How well do first-principles methods describe Na4Ru(NO2)6·H2O (C2/c)?

### Volume
| source | value | notes |
|---|---|---|
| measured | 11.95 Å³/atom | 293 K, diffraction |
| r²SCAN | 11.74 Å³/atom | calculated |